InGaAlSb3 (space group Pmm2) was studied in r²SCAN (remark: without LO-TO splitting), where its top zone-centre optical mode equals 319 1/cm.
KBeSb (space group P6<sub>3</sub>/mmc, no. 194) was studied in r2SCAN+SOC, where its m<sub>h</sub>* (harmonic average over directions) equals 0.268 m₀.
Cu<sub>10</sub>InSn (space group C2/m, no. 12) was studied in vdW-DF3-opt2, where its formation energy from the elements equals 0.03 eV atom⁻¹.
2H delafossite copper aluminum oxide was studied in r²SCAN, where its volume equals 9.9 Å³/atom. In experiments on it, the volume is 9.99 Å³/atom (diffraction).
Within LDA, ScAl<sub>5</sub>N<sub>6</sub> (space group P3m1, no. 156) (remark: doubtful) is found to have a m<sub>h</sub>* (harmonic average over directions) of 1.343 m₀.
CoAsO<sub>4</sub> (space group C2/m, no. 12) (under biaxial strain of -2.4% in the (100) plane) was studied in r2SCAN+D3(BJ), where its a-axis lattice constant equals 10.29 Å, its unit cell dimension b equals 2.756 Å, its unit-cell parameter c equals 4.723 Å, its density equals 5.502 g cm⁻³, its ⟨d<sub>NN</sub>⟩ equals 1.830 Å and its min. As–1NN distance equals 1.790 Å.
Within r2SCAN+D3(BJ), Sn<sub>3</sub>GeS<sub>2</sub>Se<sub>6</sub> (space group P3m1, no. 156) (+2.4% strain along [1-100], no Poisson relaxation) is found to have a minimum optical phonon frequency ω<sub>min</sub> at the Γ point (imaginary modes negative) of 14.69 1/cm.
Within GGA-PBEsol, Ba<sub>2</sub>Zn<sub>2</sub>SiAl (space group P-6m2, no. 187) is found to have a K<sub>0</sub> of 42 GPa.
Within HSE, IrGaS (space group Pmn21) (remark: doubtful) is found to have an electron effective mass m* of 0.56 m₀.
Within GGA-PBEsol, LiMgSc<sub>2</sub>Pt<sub>2</sub> (space group P-1, no. 2) is found to have a volume of 17.4 Å³/atom.
Co<sub>6</sub>SiGe (space group Fm-3m, no. 225) was studied in HSE12s, where its volume equals 12.3 Å³/atom.
HgCd<sub>4</sub>STe<sub>4</sub> (space group R3m, no. 160) (under biaxial strain of +0.8% in the (0001) plane) was studied in MACE-MPA-0 (machine-learned potential), where its strain energy equals 0.907 meV per atom and its mean in-plane stress σ<sub>∥</sub> (positive = tensile) equals 0.518 GPa.
WRuAg<sub>2</sub> (space group Ama2, no. 40) was studied in r²SCAN, where its formation energy from the elements equals 0.58 eV atom⁻¹.
PtPdTe<sub>3</sub>S (space group P3m1, no. 156) was studied in PBEsol+DMFT, where its largest long-lived d-shell local moment in the paramagnetic state equals 0.059 μ_B, its largest instantaneous d-electron local moment equals 0.891 μ_B and its QP mass enhancement equals 1.026.
Within MACE-MPA-0+D3(BJ) (machine-learned potential), chalcopyrite CuGaTe2 (space group I-42d) (-3% uniaxial strain along [110]) is found to have a strain energy of 5.081 meV per atom and a uniaxial tensile stress (negative in compression) of -1.994 GPa.
Cs<sub>4</sub>TlCl<sub>5</sub> (space group I4, no. 79) (+1.2% uniaxial strain parallel to [100]) was studied in r²SCAN, where its calculated band gap E<sub>g</sub> equals 4.68 eV.
Within GGA-PBEsol, SrCa<sub>3</sub>S<sub>4</sub> (space group P4/mmm, no. 123) is found to have a static relative permittivity of 12.3.
Ti<sub>2</sub>CuPdGa<sub>2</sub> (space group P-6m2, no. 187) was studied in HSE, where its density of states N(E) averaged over approximately E<sub>F</sub> ± 0.2 eV equals 0.552 states/eV per atom.
InGa<sub>2</sub>AsSb<sub>2</sub> (space group P3m1, no. 156) (biaxially strained by -4.5% in the (10-10) plane, cell otherwise fixed) was studied in HSE, where its strain energy equals 52.14 meV per atom and its mean in-plane stress σ<sub>∥</sub> (positive = tensile) equals -7.105 GPa.
Within r²SCAN, fluorite thorium dioxide (-2.25% uniaxial strain parallel to [111]) is found to have a volume of 14.5 Å³/atom. Experiment gives unstrained ThO2 (Fm-3m) a volume of 14.57 Å³/atom (diffraction).
Within r2SCAN+D3(BJ), Sr<sub>2</sub>Ca<sub>2</sub>IBr<sub>7</sub> (space group Cm, no. 8) (remark: without LO-TO splitting) is found to have a top zone-centre optical mode of 216 1/cm.
Sr2Ag2Al (space group Immm) was studied in r²SCAN, where its formation energy from the elements equals -0.29 eV atom⁻¹.
Y<sub>3</sub>AsBi<sub>2</sub> (space group P-3m1, no. 164) was studied in MACE-MPA-0 (machine-learned potential), where its G<sub>Hill</sub> equals 33.27 GPa, its VRH Young's modulus equals 83.70 GPa, its elastic stiffness constant C<sub>11</sub> equals 95.25 GPa, its elastic stiffness constant C<sub>12</sub> equals 30.98 GPa, its elastic stiffness constant C<sub>13</sub> equals 43.36 GPa and its elastic stiffness constant C<sub>33</sub> equals 93.71 GPa.
Within GGA-PBEsol, MnP-type PdSi (space group Pnma) (-1.2% uniaxial strain along [001]) is found to have a density of states N(E) averaged over approximately E<sub>F</sub> ± 0.2 eV of 0.273 states/eV per atom, a strain energy of 0.726 meV per atom and a uniaxial tensile stress (negative in compression) of -1.360 GPa.